| Formula | Space group | Case | Theory | Remark | Result | lab value |
|---|---|---|---|---|---|---|
| TiMoTc2 | Fm-3m | (210) surface plane | r²SCAN+rVV10 | - | surface formation energy 3.69 J/m^2 | - |
| Zn16Si7CO32 | Cm | - | r²SCANh | - | cell volume per atom 12.1 A^3/atom | - |
| perovskite LaInO3 | - | Ca_i defect | r2SCAN | - | change in total magnetic moment of the cell on adding one Ca atom 0.00 Bohr magnetons | - |
| LiScSiO4 | Pnma | - | r²SCAN+rVV10 | - | formation energy per atom -3.27 eV/atom | - |
| Cu2HgSiSe4 | I-42m | - | r²SCAN+rVV10 | - | elongation of the equilibrium crystal shape 1; ECS flatness 1.27; Wulff area fraction of the main facet family 48 %; weighted surface energy of the Wulff shape 0.52 J/m^2; formation energy at a particle size of 5 nm -0.250 eV/atom; Wulff crystal sphericity 0.93 | - |
| Ba2GeP2 | P21/c | - | r²SCAN+rVV10 | - | rigidity modulus 26 GPa; Young modulus 65 GPa | - |
| Pa2VS6 | P21/c | - | r²SCAN+rVV10 | - | maximum local moment m_max 1.86 Bohr magnetons; spontaneous magnetization 0.19 T; FM stabilisation energy against the most favourable competing order 8 meV per magnetic atom | - |
| Ta2MoS6 | P63/m | - | r²SCAN+rVV10 | - | formation energy per atom -1.12 eV/atom | - |
| LaCrTeO6 | P-31c | (2-1-12) surface | r²SCAN+U | - | surface formation energy 1.25 J/m^2 | - |
| ScMg2Ni | I4/mmm | (001) surface plane | BEEF-vdW, on RPBE's structures | - | energy of adsorption E_ad of hydrogen at the BEEF-vdW level -0.42 eV; energy of adsorption E_ad of sulfur at the BEEF-vdW level -3.20 eV; hydrogen adsorption energy minus sulfur adsorption energy with the BEEF-vdW functional 2.78 eV | - |
| SrAuAs | P63/mmc | - | r²SCAN+rVV10 | - | formation energy per atom -1.05 eV/atom | - |
| TiSn2Se4 | Pbam | - | r²SCAN+rVV10 | - | rigidity modulus 11 GPa; Young modulus 29 GPa | - |
| CdSiP2 chalcopyrite | - | (110) surface plane | r²SCAN+rVV10 | - | surface formation energy 0.95 J/m^2 | - |
| CaAgGe | P-62m | (21-31) surface | r2SCAN | - | surface formation energy 0.89 J/m^2 | - |
| CaAu2In | Fm-3m | (110) surface plane | r²SCAN+rVV10 | - | electron work function 3.47 eV | - |
| AlV2O4 | Fd-3m | (312) surface | r2SCAN | - | electron work function 3.51 eV | - |
| USbTe | P4/nmm | (001) surface plane | r²SCAN+rVV10 | - | surface formation energy 0.54 J/m^2 | - |
| CoSO4·H2O | C2/c | - | r²SCAN+U | - | theoretical direct band gap 3.69 eV | - |
| Nb3N | Pnma | (001) surface | LDA | - | surface formation energy 2.96 J/m^2 | - |
| La3Mg4Sn4 | Immm | (121) surface plane | RPBE | - | nitrogen adsorption energy calculated with the RPBE functional -0.92 eV | - |
| GdTh5 | Cmmm | - | r2SCAN | - | mass density 11.30 g cm⁻³; formation energy with respect to competing phases 45 meV per atom; cohesive energy 5.56 eV/atom; density of states at the Fermi energy 1.26 per eV per atom | - |
| Bi3InS6 | P21/m | - | r2SCAN | - | formation energy per atom -0.47 eV/atom | - |
| Cu3PS4 | Pmn21 | - | HSE06 | - | theoretical direct band gap 2.38 eV | - |
| Eu2SiS4 | P21/m | - | r2SCAN | - | cell volume per atom 23.7 A^3/atom | volume 23.94 Å³/atom (diffraction) |
| CoRh2Pb3 | Pmma | - | r2SCAN | 37% if the elements aren't told apart | Wulff area fraction of the main facet family 27 % | - |
| NbPd2Pt | Pmmn | - | r2SCAN | - | K_0 228 GPa | - |
| Eu4Sb2O | I4/mmm | - | r2SCAN | - | K_0 49 GPa | - |
| rutile-type RuO2 | - | - | r2SCAN | - | mass density 7.03 g cm⁻³; cohesive energy 5.19 eV/atom; density of states at the Fermi energy 0.38 per eV per atom | density 6.97 g/cm³ (rutile), cohesive energy 5.02 eV per atom (heats of formation) |
| antifluorite Mg2Ge | - | - | r²SCAN+rVV10 | - | mass density 3.14 g cm⁻³; formation energy with respect to competing phases -94 meV per atom; cohesive energy 2.91 eV/atom | density 3.08 g/cm³ (antifluorite) |
| MgHgZn2S4 | I-42m | - | an optimally tuned hybrid with spin-orbit coupling | - | theoretical band gap 3.22 eV | - |
| DyNiGa2 | Cmcm | (170) surface plane, no spin | r2SCAN | - | surface formation energy 1.44 J/m^2 | - |
| Pd8Ge3 | P-3 | - | r2SCAN | - | mass density 10.74 g cm⁻³; formation energy with respect to competing phases 4 meV per atom; cohesive energy 4.50 eV/atom; density of states at the Fermi energy 0.35 per eV per atom | - |